Calculated properties

Crystal & Space group & Method & Result & observed \\
\hline
copper(II) selenite & C2/m & r2SCAN+U+rVV10 & maximum local spin magnetic moment μ$_{spin}$ within a sphere 0.68 μ_B; mean spin splitting ⟨ΔE$_{s}$⟩ of the filled bands (topmost 1 eV) 0.237 eV; mean spin-splitting energy over the first 1 eV of the unoccupied bands 0.055 eV; energy of the lowest competing magnetic order relative to the lowest altermagnetic order 0.5 meV per magnetic atom & CuSeO3 (monoclinic, P21/c): ordered moment = 0.73 μB (for Cu, 1.5 K, neutron diffraction) \\
HoSCl & Pmmn & r2SCAN+rVV10 & formation energy -2.55 eV/atom & - \\
Cu5AgAu6 & Immm & r2SCAN meta-GGA & occupation n_3d per Cu atom 9.8; mean energy of the filled copper 3d states measured from the Fermi level -2.47 eV; occupation n_4d per Ag atom 9.9; mean energy of the filled silver 4d states measured from the Fermi level -4.86 eV; occupation n_5d per Au atom 9.8; mean energy of the filled gold 5d states measured from the Fermi level -4.78 eV & - \\
Ca2AgAl & P21/m & r2SCAN meta-GGA & principal component of the electric field gradient at the silver site -7.76 ×10²¹ V/m²; Ag-site field-gradient asymmetry parameter 0.62; principal component of the electric field gradient at the aluminum site -0.49 ×10²¹ V/m²; Al-site field-gradient asymmetry parameter 0.37; Al quadrupolar coupling constant C$_{Q}$ (absolute value) 1.74 MHz; maximum aluminum nuclear quadrupole resonance (NQR) frequency 0.509 MHz & - \\
V$_{4}$Zr$_{2}$Si$_{3}$C$_{3}$ & C2/c & r2SCAN meta-GGA & volume 12.4 Å³ per atom & - \\
Na2GaAlS4 & I-4 & HSE06 hybrid DFT & calculated smallest valence-to-conduction band separation at the same k-point 4.28 eV; calculated electronic band gap E$_{g}$ with SOC included 4.28 eV & - \\
Y$_{2}$SiI$_{2}$ & R$\bar{3}$m & r2SCAN+rVV10 & basal-plane hole effective mass 0.62 m_0; hole effective mass along the c axis 10 m_0 & - \\
Tl2MgNpS4 & P2/m & HSE06 hybrid DFT & calculated E$_{gap}$ 1.70 eV & - \\
Na2Pt(BO3)2 & R-3 & r2SCAN meta-GGA & in-plane (ab) electron effective mass 2.6 m_0; m$_{e}$* along c 2.5 m_0 & - \\
Au$_{2}$Sc$_{4}$O & I4/mmm & r2SCAN meta-GGA & spin contribution to the total magnetic moment with SOC 0.00 μB per formula unit & - \\
B$_{3}$N$_{3}$H$_{3}$Br$_{3}$ & Pnma & r2SCAN+rVV10 & minimum N–H interatomic distance 1.01 Å; minimum B–N interatomic distance 1.42 Å; minimum B–Br interatomic distance 1.94 Å & - \\
Mo$_{6}$VNb & P4/mmm & r2SCAN meta-GGA & closest Mo–Mo contact distance 2.71 Å; minimum V–Mo interatomic distance 2.71 Å; minimum Nb–Mo interatomic distance 2.74 Å & - \\
BiGa$_{4}$Pd$_{15}$ & P4/mmm & r2SCAN meta-GGA & spectral reflectance R(λ) at 450 nm 65 %; spectral reflectance R(λ) at 550 nm 64 %; spectral reflectance R(λ) at 633 nm 64 %; spectral reflectance R(λ) at 650 nm 64 % & - \\
LaNiCuAs2 & I-4m2 & r2SCAN meta-GGA & avg. Bader charge (La) 1.56 e; avg. Bader charge (Ni) -0.03 e; avg. Bader charge (Cu) 0.13 e; avg. Bader charge (As) -0.83 e & - \\
Ga$_{3}$PdRh$_{4}$ & P4/mmm & r2SCAN meta-GGA & width of the hyperbolic region 0.00 eV; mean interband ε″ (800–2500 nm) 36 & - \\
VS2 & Fmm2 & r2SCAN+rVV10 & b-axis hole effective mass 0.74 m_0; hole effective mass along a 1.4 m_0; hole effective mass along the c axis 2.1 m_0 & - \\
NiAuGe2 & P-3m1 & r2SCAN meta-GGA & ρλ along the worst axis 14.7 ×10⁻¹⁶ Ω m² & - \\
ZrSe$_{2}$S & P2$_{1}$/m & r2SCAN+rVV10 shifted to the HSE06 gap & RI (long-wavelength limit) 2.99; optical permittivity ε$_{opt}$ 8.94; refractive index n (λ = 589 nm) 3.36; long-wavelength birefringence 0.387; birefringence Δn at 589 nm 0.541; direct absorption onset at α = 1 μm⁻¹ 1.78 eV & - \\
BaNa$_{2}$SiS$_{4}$ & I$\bar{4}$2m & r2SCAN+rVV10 & electron density-of-states effective mass 0.49 m_0; conduction band effective density of states N$_{c}$ at 300 K 8.6e+18 cm^-3; E$_{CB2}$ − E$_{CB1}$ 1.18 eV; valence-band hole effective mass 1.5 m_0; hole density-of-states effective mass 1.4 m_0; VB effective density of states at 300 K 4e+19 cm^-3 & - \\
MnMgNa$_{2}$F$_{6}$ & P2$_{1}$/c & HSE06 hybrid DFT & calculated smallest valence-to-conduction band separation at the same k-point 5.31 eV & - \\
zinc metaarsenite & P2$_{1}$/c & r2SCAN+rVV10 & electron effective mass along a 0.61 m_0; electron effective mass m$_{e}$* along the b direction 0.79 m_0; m$_{e}$* along c 7.4 m_0 & - \\
MgNiGe2O6 & C2/c & r2SCAN+U shifted to the HSE06 gap & index of refraction at 589 nm for light polarized 33° from the c-axis 1.84; n$_{b}$(589 nm) 1.86; n(589 nm) at 44° from the a axis 1.87 & - \\
GaPt$_{4}$La$_{2}$Ge$_{3}$ & P$\bar{4}$m2 & r2SCAN meta-GGA & Ga quadrupolar coupling constant C$_{Q}$ (absolute value) 19.1 MHz; maximum gallium nuclear quadrupole resonance (NQR) frequency 9.54 MHz & - \\
Ag$_{2}$Y & I4/mmm & r2SCAN meta-GGA & spectral reflectance R(λ) at 450 nm 54 %; spectral reflectance R(λ) at 550 nm 52 %; spectral reflectance R(λ) at 633 nm 49 %; spectral reflectance R(λ) at 650 nm 49 % & - \\